S3 Sc2 Se3 Zr2 [Pm, monoclinic] by r2SCAN => V/N 23 Å³ per atom
luzonite AlGa3As4 [P-43m, cubic] by PET-MAD-S 1.6 (machine-learned potential) => V/N 23 Å³ per atom
Br1 Cl5 Mn1 Tl2 [I4mm, tetragonal] by PET-OMat-S (machine-learned potential) => V/N 28 Å³ per atom
O8 P1 Sb1 Sc2 [Cmmm, orthorhombic] by r2SCAN => V/N 11 Å³ per atom
VRhNiZn [P4mm] by r2SCAN => V/N 13 Å³ per atom
Hf2TiS4Se2 [C2/m] by r²SCAN+D3(BJ) => V/N 22 Å³ per atom
Br1 I3 Ta1 [C2/m, monoclinic] by r²SCAN+rVV10 => V/N 34 Å³ per atom
Ba1 Br1 Cd1 Sb1 [C2/m, monoclinic] by PBEsol => V/N 33 Å³ per atom
RuB (ruthenium monoboride) [I41md, tetragonal] by r2SCAN => V/N 10 Å³ per atom
RbSb [P21/c] by r2SCAN => V/N 43 Å³ per atom; vs measured: volume = 41.24 Å³/atom (293 K, diffraction)
Mo4WAl [C2/m] by PET-OMat-S (machine-learned potential) => V/N 16 Å³ per atom
Al3InSe4 [Cm] by rev-vdW-DF2 => V/N 26 Å³ per atom
Ca1 P1 Rh1 [P213, cubic] by r2SCAN => V/N 20 Å³ per atom
Cl4 H1 Na5 [R-3m, rhombohedral] by PBEsol => V/N 21 Å³ per atom
Pt1 S4 Se2 Sn1 Ti1 [Cm, monoclinic] by r²SCAN+D3(BJ) => V/N 21 Å³ per atom
PdPt2Al [P4/mmm] by EAM (force field) => V/N 15 Å³ per atom
Cu1 S6 Sc5 Se2 [R3m, rhombohedral] by r2SCAN => V/N 22 Å³ per atom
Mo1 Ni2 Ru2 [Fmm2, orthorhombic] by HSE06 => V/N 13 Å³ per atom
ScVO3 [Pnma] by r2SCAN => V/N 10 Å³ per atom
Ga2 Mg8 Pb1 Sn1 [I4/mmm, tetragonal] by r2SCAN => V/N 24 Å³ per atom
Cu3 Ni1 [I4/mmm, tetragonal] by r2SCAN => V/N 11 Å³ per atom
Rb2 S4 Sc1 Y1 [P-3m1, trigonal] by r²SCAN+D3(BJ)-ATM => V/N 25 Å³ per atom
Al5PSb3As [Cm] by PBEsol => V/N 26 Å³ per atom
Ba1 Cl1 Sb1 Sr1 [R3m, rhombohedral] by PET-MAD-S 1.6 (machine-learned potential) => V/N 38 Å³ per atom